Q: What does rev-vdW-DF2 give for ordered MoS₀.₅Se₁.₅ in P3m1, #156?
A: The calculated lowest direct bandgap is 1.153 eV.

Q: What does HSE06+D3(BJ) give for As₆S₂Te₇ in C2/m, #12?
A: The calculated lowest direct bandgap is 0.432 eV.

Q: What does DFT (LDA) give for ordered Si₀.₃Ge₀.₇ in I-4m2, #119?
A: The calculated lowest direct bandgap is 0.400 eV.

Task: estimate the PBE0 result for MgHgZnS₃ in P3m1, #156.
Answer: calculated lowest direct bandgap 2.524 eV

Task: estimate the HSE06@PBE result for chalcopyrite LiAlTe₂.
Answer: calculated lowest direct bandgap 2.976 eV

Task: estimate the hybrid DFT (HSE06) result for GaAl₃P₂As₂ in Amm2, #38 (-1.6% isotropic strain within the (010) plane).
Answer: calculated lowest direct bandgap 1.898 eV, strain energy 6.107 meV/atom and mean in-plane stress (negative in compression) -2.853 GPa

Q: What does HSE06+D3 give for Ga₂Te₂S₃ in C2/m, #12?
A: The calculated lowest direct bandgap is 1.224 eV.

Q: What does DFT (LDA) give for cubic double perovskite Ba₂LuBiO₆?
A: The calculated lowest direct bandgap is 1.983 eV.

Q: What does DFT (r2SCAN) give for Y₆WO₁₂ in R-3, #148?
A: The calculated lowest direct bandgap is 3.513 eV.

Q: What does r2SCAN+rVV10 give for C₂₀H₈S₂ in P2₁/c, #14 (under 2 GPa)?
A: The calculated lowest direct bandgap is 2.038 eV.

Task: estimate the rMS-RPBEl result for Cs₂Sr₂PAs in P4mm, #99 (-0.75% isotropic strain within the (001) plane).
Answer: calculated lowest direct bandgap 1.678 eV

Task: estimate the r2SCAN+SOC result for C₇H₅Br₂NO₂ in P-1, #2 (under uniaxial strain of +1.5% in the [001] direction).
Answer: calculated lowest direct bandgap 2.972 eV

Task: estimate the hybrid DFT (HSE06) result for AlSiSb in P3m1 (+1.5% biaxial strain in the (11-20) plane).
Answer: calculated lowest direct bandgap 0.467 eV

Task: estimate the r2SCAN+D3(BJ) result for AuCl₃ in P2₁/c, #14.
Answer: calculated lowest direct bandgap 1.501 eV

Task: estimate the HSE12s result for Sb2SeO6 in Ccce.
Answer: calculated lowest direct bandgap 2.654 eV and median energy of optical excitations 6.988 eV

Task: estimate the DFT (r2SCAN) result for orthorhombic tridymite (SiO₂) in C222₁, #20 (applied [001]–[100] shear of +3.6%).
Answer: calculated lowest direct bandgap 6.314 eV
Experiment gives unstrained SiO2 (P42/mnm) an optical gap of 8.75 eV (single crystal, 290 K, optical absorption threshold).

Task: estimate the GW (G₀W₀@r2SCAN) result for Sr₃HfSnO₇ in I4mm, #107.
Answer: calculated lowest direct bandgap 5.350 eV

Task: estimate the mBJ result for GeSe₂ in P4₁2₁2, #92.
Answer: calculated lowest direct bandgap 2.232 eV
Measurements on GeSe2 (P21/c) find a band gap of 2.5 eV (crystalline).

Q: What does DFT-PBEsol give for Ga2Te3 in Imm2 (remark: doubtful: the gap is so narrow that the bands may be crossed or inverted)?
A: The calculated lowest direct bandgap is 0.293 eV.

Task: estimate the hybrid DFT (HSE06) result for CdBe₇S₅Se₃ in P3m1, #156.
Answer: calculated lowest direct bandgap 2.965 eV

Task: estimate the r2SCANh result for Cs₂LiNF₆ in Fm-3m, #225 (under 3 GPa).
Answer: calculated lowest direct bandgap 4.118 eV

Task: estimate the rev-vdW-DF2 result for SnGeSSe in Pm, #6 (applied [100]–[001] shear of +0.75%).
Answer: calculated lowest direct bandgap 0.528 eV

Task: estimate the M08-SO result for KAlTe₂ in P4₂/m, #84 (+1.5% isotropic strain within the (001) plane).
Answer: calculated lowest direct bandgap 4.857 eV

Task: estimate the HSE06+D3(BJ) result for C₃Br₃N₃ in C2/c, #15.
Answer: calculated lowest direct bandgap 4.809 eV, orientationally averaged effective hole mass (harmonic average) 3.575 mₑ, isotropic shear modulus μ (Hill approximation) 5.78 GPa, Young's modulus E in the Hill approximation 14.85 GPa and Poisson's ratio (Hill) 0.285